Computed values

According to hybrid DFT (HSE06), zinc-blende AlP [F-43m] (+3% shear strain between [110] and [001]) has a calculated energy band gap of 2.15 eV. In experiments on unstrained AlP (F-43m), the band gap is 2.5 eV.
According to HISS+SOC, SnMoSe4 [Cm] has a calculated energy band gap of 0.00 eV.
According to AM05, tetragonal PtRh2 [I4/mmm] has a calculated energy band gap of 0.00 eV.
At the HSE06+D3(BJ) level, monoclinic ordered Zr0.5Ti0.5Se2 [P2/m] (-2% uniaxial strain along [010]) shows a calculated energy band gap of 0.00 eV.
According to HISS, tetragonal ordered Si0.125Ge0.875 [P-4m2] (-3% uniaxial strain along [110]) has a calculated energy band gap of 0.77 eV.
According to hybrid DFT (HSE06), trigonal Pb2ZnSSe2 [P-3m1] (on the lattice of Pb2SnSSe2) has a calculated energy band gap of 0.89 eV.
According to DFT (r2SCAN), rhombohedral AgGa [R-3m] has a calculated energy band gap of 0.00 eV.
At the DFT-PBEsol level, In2CS [I-42d] shows a calculated energy band gap of 0.65 eV.
At the hybrid DFT (HSE06) level, monoclinic ordered MgScMo0.5W0.5O4 [C2/m] (-0.75% uniaxial strain along [010]) (remark: not the ground state) shows a calculated energy band gap of 1.85 eV.
According to B3LYP, orthorhombic LaYO3 (at 6 GPa) has a calculated energy band gap of 6.67 eV.
At the hybrid DFT (HSE06) level, tetragonal CuBiOTe [P4/nmm] (-0.75% uniaxial strain along [100]) shows a calculated energy band gap of 0.48 eV. When unstrained CuBiOTe (P4/nmm) is measured, the band gap is 0.4 eV (optical measurement).
At the HISS level, monoclinic TeSe2 [C2/m] shows a calculated energy band gap of 0.91 eV.